InZnZr2 (Pmmm, #47) was studied in HSE (remark: without LO-TO splitting), where its highest optical phonon frequency at Γ equals 208 cm⁻¹. zinc blende strontium oxide (F-43m, #216) was studied in LDA (remark: without LO-TO splitting), where its highest optical phonon frequency at Γ equals 346 cm⁻¹. In experiments on SrO (Fm-3m), the highest zone-centre phonon is 224 cm⁻¹. Within r²SCAN, IrSbP (P21/c) (-3% biaxial strain in the (001) plane) (remark: without LO-TO splitting) is found to have a highest optical phonon frequency at Γ of 492 cm⁻¹. Within HSE, Cd2Pb4S3Se3 (C2/m, #12) (+0.75% uniaxial strain along [010]) (remark: without LO-TO splitting) is found to have a highest optical phonon frequency at Γ of 209 cm⁻¹. Ba2AgAuAs2 (P-6m2) was studied in r²SCAN (remark: without LO-TO splitting), where its highest optical phonon frequency at Γ equals 161 cm⁻¹. Within GGA-PBEsol, CdO6PtSn2 (Cmmm, #65) (remark: without LO-TO splitting) is found to have a highest optical phonon frequency at Γ of 704 cm⁻¹. Nb4Ta3 (I4/mmm, #139) (-0.8% biaxial strain in the (001) plane) was studied in PET-OMAD-S (machine-learned potential) (remark: without LO-TO splitting), where its highest optical phonon frequency at Γ equals 195 cm⁻¹. Within GFN1-xTB (tight binding), GeSn (P3m1, #156) (remark: without LO-TO splitting) is found to have a highest optical phonon frequency at Γ of 240 cm⁻¹. Within r²SCAN+D4, BiInO3 (Pna21) (+2.4% biaxial strain in the (001) plane) (remark: without LO-TO splitting) is found to have a highest optical phonon frequency at Γ of 581 cm⁻¹. Within GGA-PBEsol, AgCo2Y (P4/mmm, #123) (on the lattice of ScCo2Ag) (remark: without LO-TO splitting) is found to have a highest optical phonon frequency at Γ of 269 cm⁻¹. H2I4KTl (I422, #97) was studied in B3LYP (remark: without LO-TO splitting), where its highest optical phonon frequency at Γ equals 644 cm⁻¹. Within optB88-vdW, FK2O2Rh (P-3m1, #164) (remark: without LO-TO splitting) is found to have a highest optical phonon frequency at Γ of 494 cm⁻¹. Within r²SCAN, Rb3NbSeTe3 (R3m) (-1.2% biaxial strain in the (0001) plane) (remark: without LO-TO splitting) is found to have a highest optical phonon frequency at Γ of 316 cm⁻¹. Within r²SCAN, C4SiTaV2 (P3m1, #156) (-2% biaxial strain in the (10-10) plane) (remark: without LO-TO splitting) is found to have a highest optical phonon frequency at Γ of 777 cm⁻¹. ThNF (R-3m) was studied in GGA-PBEsol (remark: without LO-TO splitting), where its highest optical phonon frequency at Γ equals 561 cm⁻¹. Within GGA-PBEsol, F2Fe2OPb2S2 (I4/mmm, #139) (-1% biaxial strain in the (001) plane) (remark: without LO-TO splitting) is found to have a highest optical phonon frequency at Γ of 571 cm⁻¹. CsCl-type InPd (+1.5% uniaxial strain along [111]) was studied in SOGGA (remark: without LO-TO splitting), where its highest optical phonon frequency at Γ equals 156 cm⁻¹. Ba4Zn (I4/m, #87) was studied in PET-OMat-S (machine-learned potential) (remark: without LO-TO splitting), where its highest optical phonon frequency at Γ equals 90 cm⁻¹. Within GGA-PBEsol, InSr4Zn (P4/mmm, #123) (+1.2% uniaxial strain along [001]) (remark: without LO-TO splitting) is found to have a highest optical phonon frequency at Γ of 112 cm⁻¹. Within HSE06+D3(BJ), BaO6S2 (R3, #146) (remark: without LO-TO splitting) is found to have a highest optical phonon frequency at Γ of 1266 cm⁻¹. Be2CdSe4Zn (Pm, #6) was studied in r²SCAN+D3(BJ)-ATM (remark: without LO-TO splitting), where its highest optical phonon frequency at Γ equals 533 cm⁻¹. Al5Nb (Amm2, #38) was studied in HSE03 (remark: without LO-TO splitting), where its highest optical phonon frequency at Γ equals 326 cm⁻¹. Cd3Te2Cl2 (I213) was studied in GGA-PBEsol (remark: without LO-TO splitting), where its highest optical phonon frequency at Γ equals 194 cm⁻¹. Within GGA-PBEsol, IrLaPt (P-6m2, #187) (remark: without LO-TO splitting) is found to have a highest optical phonon frequency at Γ of 217 cm⁻¹.